DFT results

crystal; symmetry; system; measured; theory; remark; calculated energy gap [eV]
Cd2Pb2SnS5; R3m; on the lattice of Mg2Pb2SnS5; -; TASK; -; 1.07
IK2O6Y; Fm-3m, No. 225; +2% equibiaxial strain in (001); -; r²SCAN+rVV10; -; 2.85
Pd10MgZn; C2/m; -; -; hybrid DFT (HSE06); -; 0.00
CuGaZr; P-6m2, No. 187; -; -; rev-vdW-DF2; -; 0.00
Pt5InP; P4/mmm; -; -; hybrid DFT (HSE06); -; 0.00
B2CoNi; Amm2, No. 38; -; -; HSE12s; -; 0.00
BiIn3Pt; Cm, No. 8; -; -; r²SCAN+SOC; -; 0.00
F6PtZn; R-3, No. 148; -; -; hybrid DFT (HSE06); -; 4.36
RbSSeY; R3m, No. 160; -; -; evGW0@PBEsol; -; 3.55
BaBrH3Sr; C2/m, No. 12; -; -; DFT (LDA); -; 1.56
BiBr2S2Sb; P-1, No. 2; -; -; DD-r²SCANH; -; 2.44
Mn2Pb3Se2Te3; R3m; -; -; DFT (r2SCAN); not the ground state; 0.60
LiS8; P-1, No. 2; under 1.5 GPa; -; DFT (LDA); -; 0.00
ZrPdSn; F-43m; -; -; PBEsol+DMFT; -; 0.38
O4Sn2Ti; P-3m1, No. 164; -; O4Sn2Ti (P42/mbc): band gap = 1.5 eV (powder, surface photovoltage spectroscopy); GW (G0W0@HSE06); -; 2.97
C2ScY3; R-3m, No. 166; -; -; DFT (r2SCAN); -; 0.00
Hf2ZrRh; P4/mmm; -; -; rVV10; -; 0.00
AuO2Pd; R-3m, No. 166; at the lattice parameters of PdGaO2; -; hybrid DFT (HSE06); -; 0.00
CuGa2Ru; P4/mmm, No. 123; at the lattice parameters of RuIrGa2; -; HSEsol+SOC; -; 0.00
C4Ru2VW; Pmm2, No. 25; -; -; hybrid DFT (HSE06); -; 0.00
Si3C; P-3m1; -; -; DFT (r2SCAN); -; 0.00
CdGa2O4; Fd-3m, No. 227; at the lattice parameters of CdIn2O4; -; MS1; -; 0.92
AlLiO4Zn2; I-42m, No. 121; -; -; GW (G0W0@HSE06); -; 5.35
BrS; Aea2, No. 41; under 6 GPa; -; MS0; -; 2.07